DFT results

ZnCuF4 (Cmmm, orthorhombic)
functional: LDA
average DOS within approximately ±0.2 eV of the Fermi level: 0.434 states/eV per atom
spin polarisation near the Fermi level: -99.91 %
maximum site-projected spin moment: 0.718 Bohr magnetons

Sn2CSe6 (C222, orthorhombic), external pressure of 6 GPa
functional: PBEsol
maximum first-shell bond length around selenium: 2.521 Å
relative change in volume ΔV/V_0: -15.16 %

PdMoGe (P-62m, hexagonal)
functional: MACE-MPA-0 (machine-learned potential)
remark: doubtful: it relaxed to a cell whose proportions differ from the given one's by over 8%
formation enthalpy: -0.17 eV atom⁻¹

TaNb3 (Fm-3m)
functional: PET-OMat-S (machine-learned potential)
lowest ω_opt(Γ) (< 0 if imaginary): 128.7 cm-1

TiO2(B) (C2/m), +0.8% biaxial strain in the (001) plane
functional: PBEsol
calculated band gap: 2.77 eV
experimental value: TiO2 (TiO2 (B), C2/m): band gap = 3.0 eV (n-type)

Ti2TaVGe2Si6 (C2), -1% uniaxial strain along [010]
functional: PET-OMat-S (machine-learned potential)
ΔE vs. the undeformed cell: 1.143 meV/atom
tension-positive uniaxial stress: -2.564 GPa

PbGeSi4N8 (R3m, rhombohedral)
functional: HSE06@PBE
calculated direct gap E_g,dir: 2.139 eV

PdGe (Pmma)
functional: r2SCAN
calculated band gap: 0.00 eV

MoWZr2S8 (P3m1, trigonal), external pressure of 3 GPa
functional: LDA
calculated band gap: 0.00 eV

LiSb3O8 (P2_1/c, monoclinic), external pressure of 9 GPa
functional: PBEsol
lattice constant a: 5.557 Å
lattice constant b: 4.611 Å
unit-cell edge length c: 10.20 Å
theoretical density: 6.399 g/cc
mean distance to the closest neighbouring atom: 1.960 Å
shortest Li nearest-neighbour distance: 1.955 Å
experimental value: LiSb3O8 (P21/c): a = 5.602 Å (powder, X-ray diffraction, on the paper's own axes)

PbSi2CGe2 (P3m1, trigonal)
functional: PET-MAD-S 1.6 (machine-learned potential)
formation enthalpy: 0.35 eV atom⁻¹

Ge
functional: MACE-MPA-0 (machine-learned potential)
modulus of rigidity (Hill average): 42.40 GPa
E_Hill: 106.7 GPa
c11: 112.2 GPa
c12: 54.01 GPa
c44: 54.56 GPa
isotropic Poisson ratio (VRH): 0.258
experimental value: shear modulus = 55.7 GPa (isotropic average), Young's modulus = 132 GPa, C11 = 129 GPa (diamond), C12 = 48 GPa (diamond), C44 = 67.2 GPa (single crystal), Poisson's ratio = 0.28

NiMo (P4/mmm, tetragonal)
functional: WC
remark: doubtful: it includes the strain energy of another functional's geometry
formation enthalpy: -0.01 eV atom⁻¹

Sc5Y2N7 (R-3m, rhombohedral)
functional: PET-MAD-S 1.6 (machine-learned potential)
lowest ω_opt(Γ) (< 0 if imaginary): 83.80 cm-1

NiCo2FeB4 (Amm2, orthorhombic), ε_[001] = -1.2%, uniaxial
functional: PBEsol
mean atomic volume: 7.6 Å^3/atom

SnZrSr2O6 (I4/m, tetragonal), biaxial ε_∥ = +2.25%, (001) plane
functional: r2SCAN
lattice constant a: 5.872 Å
unit-cell edge length c: 8.173 Å
theoretical density: 5.671 g/cc
mean distance to the closest neighbouring atom: 2.186 Å
shortest Zr nearest-neighbour distance: 2.057 Å
maximum first-shell bond length around zirconium: 2.120 Å

TiNiLiO4 (C2/c, monoclinic)
functional: PBE+U
mean atomic volume: 10.3 Å^3/atom

AlSc2YN4 (R3m, rhombohedral)
functional: PBE+D2
remark: doubtful: it includes the strain energy of another functional's geometry
formation enthalpy: -1.70 eV atom⁻¹

HfCrAgS4 (P2/m, monoclinic), ε_[100] = +0.8%, uniaxial
functional: PBEsol
maximum first-shell bond length around hafnium: 2.513 Å
mean transverse normal strain: -0.234 %

Si3GeSn2 (Imm2)
functional: LAK
remark: doubtful: it includes the strain energy of another functional's geometry
formation enthalpy: 0.18 eV atom⁻¹

TaCr3CN3 (P3m1, trigonal), ε_[0001] = -1.6%, uniaxial
functional: PBEsol
mean atomic volume: 8.6 Å^3/atom

ReTlS4 (I4_1/amd, tetragonal), external pressure of 3 GPa
functional: revTPSS
electron effective mass m*: 0.58 mₑ

AlLiF4 (R-3m, rhombohedral), external pressure of 2.5 GPa
functional: AM05
mean atomic volume: 9.4 Å^3/atom

Co3NiSi4 (R3), +3% uniaxial strain along [1-100]
functional: LDA
average DOS within approximately ±0.2 eV of the Fermi level: 0.402 states/eV per atom

AlAuCl2Br2 (Cm, monoclinic)
functional: PBEsol+D3(BJ)
calculated band gap: 1.25 eV

GaCuO2 (Cmc2_1, orthorhombic), external pressure of 7.5 GPa
functional: PBEsol+U
remark: doubtful: the gap is so narrow that the bands may be crossed or inverted
calculated direct gap E_g,dir: 0.164 eV
experimental value: GaCuO2 (Pna21) at ambient pressure: band gap = 1.47 eV (powder, diffuse reflectance absorption edge)

cubic TiSrO3, ε_[111] = +1.5%, uniaxial
functional: LDA
lattice constant a: 3.864 Å
theoretical density: 5.282 g/cc
mean distance to the closest neighbouring atom: 2.089 Å
shortest Ti nearest-neighbour distance: 1.932 Å
maximum first-shell bond length around titanium: 1.932 Å
mean transverse normal strain: -0.373 %
experimental value: unstrained TiSrO3 (Pm-3m): density = 5.13 g/cm³ (synthetic); unstrained TiSrO3 (perovskite, Pm-3m): a = 3.905 Å (298 K)

Ta2Mn2O7 (Fd-3m, cubic), opposite spins on successive (001) layers
functional: PBE
maximum site-projected spin moment: 4.424 Bohr magnetons
energy difference ΔE with respect to the ferromagnetically initialised state: -18.23 meV per Mn atom

SnSi5C6 (P3m1, trigonal)
functional: GFN1-xTB (tight binding)
electron effective mass m*: 0.83 mₑ

BiSbSe2Te (R3m, rhombohedral), ε_[1-100] = +2%, uniaxial
functional: HSE06@PBE
remark: doubtful: the step to a band edge, which was taken from another method's bands, may not hold here
calculated band gap: 0.00 eV
experimental value: unstrained BiSbSe2Te (phase not stated): band gap = 0.3 eV (single crystal, approximate, bulk gap of topological insulator)

ScGe2SbSe5 (P3m1, trigonal)
functional: PBE
calculated direct gap E_g,dir: 0.654 eV

GePb3C6 (Cm, monoclinic)
functional: PBE
mean atomic volume: 17.8 Å^3/atom